Computed values

DFT (PBE) gives Hf2Ti2VN5 (I4/mmm) (at 16 GPa) an average DOS within approximately ±0.2 eV of the Fermi level of 0.451 states/eV per atom.
DFT (PBE) predicts that orthorhombic Ti3HfSi4 (Pmn2_1) (remark: doubtful: the average over energy may be far from the value at the Fermi level itself, and can even change the other way) has an average DOS within approximately ±0.4 eV of the Fermi level of 0.355 states/eV per atom.
GFN1-xTB (tight binding) predicts that rhombohedral NiCo2RuSi8 (R3m) (P = 2.5 GPa) has a mean atomic volume of 14.4 Å3/atom.
PET-OMat-S (machine-learned potential) predicts that fcc iron (remark: not the ground state) has a mean atomic volume of 10.3 Å3/atom. Measurements on it find a volume of 11.58 Å³/atom (diffraction).
PET-OMAD-S (machine-learned potential) gives monoclinic SnPb4Se3Te2 (Cm) a formation energy from the elements of -0.44 eV atom⁻¹.
DFT (r2SCAN) gives hexagonal TiCs2PCl (P-6m2) a formation energy from the elements of -0.98 eV atom⁻¹.
PBE0@PBE predicts that CsLiSnN2 (P-4m2) (+0.5% biaxial strain in the (001) plane) has a calculated VBM–CBM gap of 2.17 eV.
optB86b-vdW gives monoclinic V2NbHfO8 (P2) (alternating spin-up and spin-down (001) planes) (remark: doubtful: it includes the strain energy of another functional's geometry) a total energy referenced to the ferromagnetically initialised calculation of 126.9 meV per V atom.
PET-OMat-S (machine-learned potential) gives monoclinic Si5GeN8 (Pm) a mean atomic volume of 10.9 Å3/atom.
PBE0@PBE gives monoclinic Ga5P2As3 (Cm) a calculated VBM–CBM gap of 2.44 eV. In the lab, GaAs0.6P0.4 (alloy, F-43m) shows a band gap of 1.91 eV (300 K).
PET-OMat-S (machine-learned potential) predicts that monoclinic YSc5N6 (C2/m) has a mean atomic volume of 12.1 Å3/atom.
DFT-LDA gives cubic titanium arsenide (TiAs) (Fm-3m) (remark: without LO-TO splitting) a highest optical phonon frequency at Γ of 287 cm^-1.